Computed values

Experimentally, PbCl2 (Pnma) has a volume of 25.91 Å³/atom (diffraction). Within PET-OMAD-S (machine-learned potential), lead(II) chloride in P4₂/mnm is found to have a cell volume per atom of 32.8 Å³/atom.

Within vdW-DF-cx, a sheet of AsSbSe2Te (two layers, parallel, Se over Se) is found to have a calculated energy band gap of 0.45 eV.

Within PBE+D3, a two-dimensional (2D) nanosheet of BiSbSeTe₂ (parallel bilayer, Te-on-Sb stacking) (remark: doubtful) is found to have an ionization energy of 4.87 eV.

Ni₂PtRuGe₄ in Pm was studied in DFT-PBEsol, where its cell volume per atom equals 14.5 Å³/atom.

A two-dimensional (2D) nanosheet of gallium(II) selenide (two monolayers stacked with a 180° twist, selenium over hollow sites) was studied in DFT (LDA), where its electron affinity equals 4.14 eV.

Within PBE+D3(BJ), a two-dimensional (2D) nanosheet of indium monoselenide (two monolayers stacked with a 180° twist, selenium over hollow sites) is found to have a bilayer E_bind per unit area of 0.305 J/m2.

A two-dimensional (2D) nanosheet of NbSeTe was studied in PBE+D3(BJ) (remark: doubtful), where its work function φ equals 4.98 eV.

Within LDA (VWN), Fe2MnCoPd2Ni2 in Pmmm (2 + 2 superlattice) is found to have an average DOS within approximately ±0.4 eV of the Fermi level of 1.101 states/eV per atom, a spin polarization P close to the Fermi level of -15.22 % and a maximum local spin moment of 2.810 μB.

Within LDA (VWN), ordered Hf₀.₅Zr₀.₅N in P6̄m2 is found to have an average DOS within approximately ±0.4 eV of the Fermi level of 0.250 states/eV per atom.

Within MS2, Nb₂PSbS₂ in Cm (remark: doubtful: the average over energy may be far from the value at the Fermi level itself, and can even change the other way) is found to have an average DOS within approximately ±0.4 eV of the Fermi level of 0.384 states/eV per atom.

Within DFT-r2SCAN, ordered Ta₀.₅Nb₀.₅C in P6̄m2 is found to have an average DOS within approximately ±0.4 eV of the Fermi level of 0.720 states/eV per atom.

Within DFT-PBEsol, BaEuCoAgAs2 in Pmm2 (1 + 1 superlattice) is found to have a maximum local spin moment of 6.544 μB.

NiCoSi₄ in P4/nmm (2/2 superlattice) was studied in DFT-PBEsol, where its calculated energy band gap equals 0.00 eV.

Within DFT-PBE, ordered Cs₀.₂₅K₀.₇₅Cd₀.₅Hg₀.₅Sb in Pm (1/1 superlattice) is found to have a mean bond length at the Hg site for 3-fold coordination of 2.835 angstrom and a mean bond length at the Cd site for 3-fold coordination of 2.832 angstrom.

Within SevenNet-l3i5 (machine-learned potential), NaLiTi4O6 in P-3m1 (1 + 1 superlattice) is found to have a compression modulus of 126 GPa.

Within SevenNet-0 (machine-learned potential), CrSiMo₂N₄ in P3̄m1 (2/2 superlattice) is found to have a formation enthalpy of -0.31 eV atom⁻¹.

Within MS2, a two-dimensional (2D) nanosheet of molybdenum ditelluride (two monolayers stacked with a 180° twist, tellurium over hollow sites) is found to have a calculated energy band gap of 1.11 eV.

Within DFT-PBE, ordered Hf₀.₅Ti₀.₅H₂ in P4/mmm (1/1 superlattice) is found to have an average DOS within approximately ±0.4 eV of the Fermi level of 0.315 states/eV per atom.

ordered Rb₀.₅K₀.₅NbO₃ in Pma2 (2/2 superlattice) was studied in DFT-PBE, where its volumetric mass density equals 4.140 g/cm3, its average nearest-neighbour interatomic distance equals 2.082 angstrom, its unit-cell parameter a equals 5.444 angstrom, its lattice parameter b equals 10.87 angstrom, its cell length c equals 5.508 angstrom and its mean bond length at the K site for 12-fold coordination equals 3.169 angstrom.

CrTiN₂ in P4/nmm (2/2 superlattice) was studied in DFT-PBE (remark: not the ground state), where its average DOS within approximately ±0.4 eV of the Fermi level equals 0.460 states/eV per atom, its spin polarization P close to the Fermi level equals 10.36 % and its maximum local spin moment equals 2.365 μB.

Within GLLB-SC, cubic SrZrO3 in Pm-3m is found to have an electron effective mass of 0.59 m_e.

Within DFT-PBEsol, Fe2PdPtNi4 in Pm (2 + 2 superlattice) is found to have a volumetric mass density of 11.34 g/cm3, an average nearest-neighbour interatomic distance of 2.499 angstrom, a unit-cell parameter a of 7.224 angstrom, a lattice parameter b of 3.604 angstrom, a cell length c of 7.286 angstrom and a cell angle beta (conventional cell) of 90.01 degrees.

A two-dimensional (2D) nanosheet of Sb₂SSeTe (parallel bilayer, Te-on-S stacking) was studied in PET-OMAD-S+D3(BJ) (machine-learned potential), where its bilayer E_bind per unit area equals 0.412 J/m2.

Within DFT-PBEsol, Ta2WCo in Fm-3m is found to have a total magnetic moment per atom of 0.26 μB/atom.